{"formula": "Ca2LaBiO6", "sg": "#148", "xc": "SevenNet-l3i5 (machine-learned potential)", "second-order elastic constant C44 [GPa]": 50.91, "VRH Poisson's ratio": 0.277}
{"formula": "Zr5C2N3", "sg": "#139", "xc": "MACE-MPA-0 (machine-learned potential)", "second-order elastic constant C44 [GPa]": 145.6, "VRH Poisson's ratio": 0.237, "vL (polycrystal) [km s⁻¹]": 8.312, "polycrystalline transverse sound velocity [km s⁻¹]": 4.881, "θD from elastic constants [K]": 691.9}
{"formula": "rutile magnesium fluoride", "xc": "PBE0", "second-order elastic constant C44 [GPa]": 55.25, "VRH Poisson's ratio": 0.272, "vL (polycrystal) [km s⁻¹]": 7.407, "polycrystalline transverse sound velocity [km s⁻¹]": 4.147, "θD from elastic constants [K]": 618.6, "experimental value": "C44 56.7 GPa (sellaite, single crystal), Poisson's ratio 0.271 (tetragonal), longitudinal speed of sound 7.41 km/s (rutile, polycrystal, 298 K, ultrasonic pulse), transverse speed of sound 4.14 km/s (rutile, polycrystal), Debye temperature 626 K (single crystal, 173 K, from elastic constants)"}
{"formula": "zinc selenide", "sg": "#129", "xc": "rVV10", "second-order elastic constant C44 [GPa]": 15.66, "VRH Poisson's ratio": 0.247, "experimental value": "ZnSe (F-43m): Poisson's ratio 0.28 (polycrystal, CVD)"}
{"formula": "CaLa2O2", "sg": "#139", "xc": "MACE-MPA-0 (machine-learned potential)", "remark": "doubtful: it relaxed to a cell whose proportions differ from the given one's by over 8%", "second-order elastic constant C44 [GPa]": 8.99, "VRH Poisson's ratio": 0.295, "vL (polycrystal) [km s⁻¹]": 3.880, "polycrystalline transverse sound velocity [km s⁻¹]": 2.091, "θD from elastic constants [K]": 226.5}
{"formula": "BaNi2Ge", "sg": "#166", "xc": "MACE-MPA-0 (machine-learned potential)", "second-order elastic constant C44 [GPa]": 5.77, "VRH Poisson's ratio": 0.336, "vL (polycrystal) [km s⁻¹]": 3.587, "polycrystalline transverse sound velocity [km s⁻¹]": 1.783, "θD from elastic constants [K]": 215.0}
{"formula": "Li2HCl", "sg": "#166", "xc": "PET-OMat-S+D3(BJ) (machine-learned potential)", "second-order elastic constant C44 [GPa]": 24.33, "VRH Poisson's ratio": 0.226, "vL (polycrystal) [km s⁻¹]": 6.298, "polycrystalline transverse sound velocity [km s⁻¹]": 3.749, "θD from elastic constants [K]": 535.7}
{"formula": "VCr2Co5", "sg": "#139", "xc": "SevenNet-0 (machine-learned potential)", "second-order elastic constant C44 [GPa]": 88.54, "Γ-point frequency of the computational cell's topmost phonon branch [cm⁻¹]": 276.2, "VRH Poisson's ratio": 0.367, "vL (polycrystal) [km s⁻¹]": 5.381, "polycrystalline transverse sound velocity [km s⁻¹]": 2.467, "θD from elastic constants [K]": 371.1}
{"formula": "Nb3Cu2", "sg": "#139", "xc": "PET-MAD-S 1.6 (machine-learned potential)", "second-order elastic constant C44 [GPa]": 46.02, "VRH Poisson's ratio": 0.366, "vL (polycrystal) [km s⁻¹]": 4.890, "polycrystalline transverse sound velocity [km s⁻¹]": 2.247, "θD from elastic constants [K]": 301.2}
{"formula": "Ti2SnO6", "sg": "P-31m", "xc": "rigid-ion Morse (force field)", "second-order elastic constant C44 [GPa]": 129.1, "VRH Poisson's ratio": 0.259, "vL (polycrystal) [km s⁻¹]": 8.436, "polycrystalline transverse sound velocity [km s⁻¹]": 4.811, "θD from elastic constants [K]": 717.1}
{"formula": "Sr2MgIr4Sn3", "sg": "#115", "xc": "MACE-MPA-0 (machine-learned potential)", "second-order elastic constant C44 [GPa]": 30.38, "VRH Poisson's ratio": 0.366}
{"formula": "TiZnGa", "sg": "#187", "xc": "PET-OMat-S (machine-learned potential)", "second-order elastic constant C44 [GPa]": 88.15, "VRH Poisson's ratio": 0.220, "vL (polycrystal) [km s⁻¹]": 5.644, "polycrystalline transverse sound velocity [km s⁻¹]": 3.381, "θD from elastic constants [K]": 446.6}
{"formula": "LaNi4In6", "sg": "#121", "xc": "PET-OMat-S (machine-learned potential)", "second-order elastic constant C44 [GPa]": 44.89, "VRH Poisson's ratio": 0.282, "vL (polycrystal) [km s⁻¹]": 4.251, "polycrystalline transverse sound velocity [km s⁻¹]": 2.342, "θD from elastic constants [K]": 286.2}
{"formula": "ScInS2", "sg": "#194", "xc": "PET-OMat-S (machine-learned potential)", "second-order elastic constant C44 [GPa]": 20.59, "VRH Poisson's ratio": 0.270, "vL (polycrystal) [km s⁻¹]": 4.500, "polycrystalline transverse sound velocity [km s⁻¹]": 2.526, "θD from elastic constants [K]": 295.2}
{"formula": "KNaLiLaI6", "sg": "R3", "xc": "MACE-MPA-0 (machine-learned potential)", "second-order elastic constant C44 [GPa]": 4.67, "Γ-point frequency of the computational cell's topmost phonon branch [cm⁻¹]": 163.1, "E_mix (ref. KNa2LaI6 and KLi2LaI6, both R3) [meV per atom]": -0.879, "VRH Poisson's ratio": 0.328, "vL (polycrystal) [km s⁻¹]": 2.259, "polycrystalline transverse sound velocity [km s⁻¹]": 1.144}
{"formula": "Co6Ni7Cu", "sg": "P3m1", "xc": "PET-OMat-S (machine-learned potential)", "second-order elastic constant C44 [GPa]": 67.89, "VRH Poisson's ratio": 0.294}
{"formula": "HfTi2C2", "sg": "R-3m", "xc": "SevenNet-l3i5 (machine-learned potential)", "second-order elastic constant C44 [GPa]": 58.72, "VRH Poisson's ratio": 0.271}
{"formula": "BaPdZnSb2", "sg": "#129", "xc": "PET-MAD-S 1.6 (machine-learned potential)", "second-order elastic constant C44 [GPa]": 32.83, "VRH Poisson's ratio": 0.315, "vL (polycrystal) [km s⁻¹]": 3.568, "polycrystalline transverse sound velocity [km s⁻¹]": 1.854, "θD from elastic constants [K]": 210.6}
{"formula": "SrMgAg", "sg": "#129", "xc": "PET-OMat-S (machine-learned potential)", "second-order elastic constant C44 [GPa]": 18.00, "VRH Poisson's ratio": 0.284, "vL (polycrystal) [km s⁻¹]": 3.306, "polycrystalline transverse sound velocity [km s⁻¹]": 1.817, "θD from elastic constants [K]": 196.4}
{"formula": "CoPtNiSi3", "sg": "#160", "xc": "PET-OMat-S (machine-learned potential)", "second-order elastic constant C44 [GPa]": 47.04, "VRH Poisson's ratio": 0.444, "vL (polycrystal) [km s⁻¹]": 4.651, "polycrystalline transverse sound velocity [km s⁻¹]": 1.476, "θD from elastic constants [K]": 208.1}
{"formula": "SrAu2Ag2", "sg": "#139", "xc": "SevenNet-l3i5 (machine-learned potential)", "second-order elastic constant C44 [GPa]": 20.82, "VRH Poisson's ratio": 0.384, "vL (polycrystal) [km s⁻¹]": 3.020, "polycrystalline transverse sound velocity [km s⁻¹]": 1.311, "θD from elastic constants [K]": 154.2}
{"formula": "Nb5Cr4Fe", "sg": "#123", "xc": "PET-OMat-S (machine-learned potential)", "second-order elastic constant C44 [GPa]": 31.20, "VRH Poisson's ratio": 0.381, "vL (polycrystal) [km s⁻¹]": 5.632, "polycrystalline transverse sound velocity [km s⁻¹]": 2.472, "θD from elastic constants [K]": 338.2}
{"formula": "MnFe2Co", "sg": "#187", "xc": "SevenNet-l3i5 (machine-learned potential)", "second-order elastic constant C44 [GPa]": 79.87, "VRH Poisson's ratio": 0.127, "vL (polycrystal) [km s⁻¹]": 5.315, "polycrystalline transverse sound velocity [km s⁻¹]": 3.475, "θD from elastic constants [K]": 506.8}
{"formula": "Rh3Sn", "sg": "Pm-3m", "xc": "GGA-PBEsol", "second-order elastic constant C44 [GPa]": 125.2, "VRH Poisson's ratio": 0.361, "vL (polycrystal) [km s⁻¹]": 5.230, "polycrystalline transverse sound velocity [km s⁻¹]": 2.440, "θD from elastic constants [K]": 332.5}